Computed values

DFT (r2SCAN) run on Fe2Mg3Y4 (P2/m, No. 10) finished: V/N = 24.8 Å³/atom
PET-MAD-S 1.6 (machine-learned potential) run on Ta2N (P-31m), -1.2% uniaxial strain along [1-100] finished: V/N = 13.3 Å³/atom
hybrid DFT (HSE06) run on BaTa2Se2S4 (Cm), at 2 GPa finished: V/N = 26.7 Å³/atom
MACE-MPA-0 (machine-learned potential) run on CaO3Ti (P4/mbm, No. 127) finished: V/N = 11.5 Å³/atom [experiment: CaO3Ti (Pnma): volume = 11.17 Å³/atom (diffraction)]
DFT-PBEsol run on post-aragonite CaCO3 (Pmmn), at 2 GPa finished: V/N = 10.1 Å³/atom [experiment: CaCO3 (R-3c) at ambient pressure: volume = 12.26 Å³/atom (diffraction)]
rSCAN run on InGaSe2 (P42/m) finished: V/N = 37.4 Å³/atom
MACE-MPA-0 (machine-learned potential) run on Bi2O5Sn (Cmc21, No. 36) finished: V/N = 16.6 Å³/atom
DFT-PBEsol run on Nb4CrB6 (Cmmm) finished: V/N = 10.2 Å³/atom
PET-OMat-S (machine-learned potential) run on AlAsIn2N2 (P3m1, No. 156) finished: V/N = 18.0 Å³/atom
hybrid DFT (HSE06) run on rocksaline MgN2W finished: V/N = 9.6 Å³/atom
DFT (r2SCAN) run on AlGaIn2N5Sc (Cm, No. 8) finished: V/N = 13.3 Å³/atom
MACE-MPA-0 (machine-learned potential) run on Cu4KS3 (P4/mmm, No. 123), +2% biaxial strain in the (001) plane finished: V/N = 18.3 Å³/atom